* 2H-niobium diselenide: MACE-MPA-0 (machine-learned potential) (remark: doubtful: it includes the strain energy of another functional's geometry) E$_{form}$ -0.84 eV/atom
* FeCoPI, two-dimensional (2D) nanosheet, strained +3% along both in-plane axes: PBEsol electronic DOS in a window of about ±0.2 eV centered on the Fermi energy 0.739 states/eV per atom
* YHfIr$_2$ (P4/mmm, tetragonal): PBEsol atomic volume 18.3 Å3/atom
* silver zinc tin sulfide (Ag$_2$ZnSnS$_4$) (P$\bar{4}$2c, tetragonal): MACE-MPA-0 (machine-learned potential) elastic stiffness coefficient c$_{44}$ 24.10 GPa, VRH Poisson's ratio 0.365, aggregate compressional wave velocity V$_P$ 3.910 km s⁻¹, v$_t$ (polycrystal) 1.802 km s⁻¹, Debye temperature derived from elastic moduli 210.6 K
* In$_4$N$_2$PAs (Pmm2, orthorhombic): r2SCAN maximum first-shell bond length around nitrogen 2.249 Å
* Zr$_3$AlTe (Cmcm, orthorhombic): LDA E$_{form}$ -0.41 eV/atom
* Ag$_2$Al (Pmmn, orthorhombic): LDA electronic DOS in a window of about ±0.2 eV centered on the Fermi energy 0.306 states/eV per atom
* Cs$_2$FeBrF$_6$ (I4/mmm, tetragonal), uniaxial strain ε = -1.2% along [110]: LDA+U largest on-site spin moment 4.150 μB, E$_{strained}$ − E$_{unstrained}$ 0.546 meV/atom, longitudinal stress in uniaxial tension (+) or compression (−) -0.791 GPa
* CuPtAl$_{12}$ (R$\bar{3}$, rhombohedral): TM electronic DOS in a window of about ±0.4 eV centered on the Fermi energy 0.375 states/eV per atom
* C$_4$H$_4$Cl$_2$ (P$\bar{1}$, triclinic): rSCAN CBM effective mass 1.42 m_0
* α-WSnO$_4$: MS2 (remark: doubtful) harmonic average of the effective mass of holes over crystal directions 2.190 m_0
* Ti$_3$NiS$_6$ (R$\bar{3}$, rhombohedral), uniaxial strain ε = -3% along [1$\bar{1}$00]: r2SCAN cell length a 5.761 Å, c-axis lattice parameter 17.05 Å, crystallographic density D$_x$ 3.942 g/cm3, average nearest-neighbor distance 2.368 Å, shortest Ni–neighbor distance in the first coordination shell 2.344 Å, maximum first-shell bond length around nickel 2.408 Å; vs observed: unstrained Ti3NiS6 (R-3): a = 5.88, c = 16.98 Å (diffraction)